DFT results

crystal, symmetry, case, theory, remark, result, experiment
Gd2TeO6, P212121, -, HSE06, -, cell volume per atom 13.7 Å3/atom, volume = 13.61 Å³/atom (diffraction)
SrBeF4, P21/c, -, r²SCAN+rVV10, -, B_0 62 GPa, -
Fe6Zn5, C2/m, -, r2SCAN, -, theoretical bandgap energy 0.00 eV, -
CaSn(BO3)2, R-3, (01-12) surface, r2SCAN, -, surface energy σ 0.94 J m⁻², -
(HI)(I2), P-1, (010) slab, r²SCAN+rVV10, -, surface energy σ 0.14 J m⁻², -
Sr2Ru3O8, C2/m, -, r²SCAN+U, -, cell volume per atom 13.9 Å3/atom, -
half-Heusler ZrPdPb, -, -, r²SCANh, -, theoretical E_g^dir 1.62 eV; calculated density 10.16 g cm⁻³; energy relative to competing phases -137 meV/atom, -
Na3Au3Bi2, R-3m, -, HSE06, -, theoretical bandgap energy 0.00 eV, -
ZnTeO4, F-43m, -, r2SCAN, -, calculated density 2.73 g cm⁻³; energy relative to competing phases 293 meV/atom; atomization energy per atom 3.48 eV per atom, -
Mg2V2O7, C2/m, (110) surface, r2SCAN, -, IP 7.78 eV, -
Cs2HfO3, Cmcm, -, HSE06, -, magnetization M 0.00 μB/atom, -
BeAl2SiN4, Pc, -, r2SCAN, -, magnetization M 0.00 μB/atom, -
LiCdPS4, I-4, -, r2SCAN, -, magnetization M 0.00 μB/atom, -
SrCaO2 (110) surface, P4/mmm, -, r2SCAN, -, IP 3.77 eV, -
PrTiGe, P4/nmm, -, r2SCAN, -, calculated density 6.26 g cm⁻³; energy relative to competing phases 6 meV/atom; density of states at the Fermi energy 0.50 per eV per atom, -
V2Al, Fmmm, -, "r²SCAN+DMFT at 600 K with a fixed double counting, paramagnetic", -, DMFT gap in the paramagnetic phase 0.0 eV; effective mass enhancement from dynamical mean-field theory 1.26; largest instantaneous local magnetic moment along one axis from DMFT 1.85 Bohr magnetons; maximum single-axis long-lived local moment of the paramagnetic phase from DMFT 0.21 Bohr magnetons, -
Nd3CuSi3, Imm2, -, r2SCAN, 4f moments left out; the magnetic order is undecided, magnetization M 0.22 μB/atom, -
KC6O3NH4, P21/c, -, HSE06+D3, -, theoretical E_g^dir 2.78 eV; calculated density 1.77 g cm⁻³; energy relative to competing phases 441 meV/atom, -
TiIrGe, Ima2, -, r²SCAN+DMFT at 600 K with a fixed double counting, -, magnetic-ion share of the DMFT DOS at the gap edge where that share is smaller (0 if gapless or if a wide band sets the gap) 0.00 %, -
ThCu5Hg, Pnma, -, r2SCAN, -, shear elastic modulus 41 GPa; modulus of elasticity 111 GPa, -
KLi2Sb, Fm-3m, -, diffusion Monte Carlo on cohesion (with LDA's fixed nodes), -, DMC atomization energy per atom 2.31 eV per atom, -
Fe3Al2Si4, Cmcm, "(023) surface, no spin", r2SCAN, -, surface energy σ 2.10 J m⁻², -
GaV3O9, C2/c, -, r2SCAN, -, shear elastic modulus 30 GPa; modulus of elasticity 74 GPa, -
rock-salt thallium(I) iodide, -, -, the RPA on a second structure type (on r²SCAN's orbitals), -, RPA relative energy of the zinc-blende phase 187 meV/atom, -
MnSn2O6, P42/mnm, -, HSE06, -, theoretical bandgap energy 2.48 eV, -
SiH (0001) surface, P-3m1, -, r²SCAN+rVV10, -, surface energy σ 0.08 J m⁻², -
CsCdAs, P4/nmm, -, AFQMC on cohesion (with the RPA's size correction), -, AFQMC cohesive energy 2.10 eV per atom; correlation share of E_coh 62.6 %, -
K2GeAs2, Ibam, -, r²SCAN+rVV10, -, heat of formation -0.51 eV per atom, -
phosphorus pentasulfide (1-10) surface, P-1, -, r²SCAN+D4, -, IP 6.65 eV, -
Co2FeSi, Fm-3m, -, r2SCAN, -, heat of formation -0.42 eV per atom, "formation enthalpy = -154 kJ/mol (powder, 298 K, high-temperature direct synthesis calorimetry)"
wurtzite AlN, P63mc, -, r2SCAN, -, heat of formation -1.63 eV per atom, "formation enthalpy = -1.648 eV/atom (hexagonal, 298 K)"
VCoIr, P21/m, -, r2SCAN, -, cell volume per atom 12.8 Å3/atom, -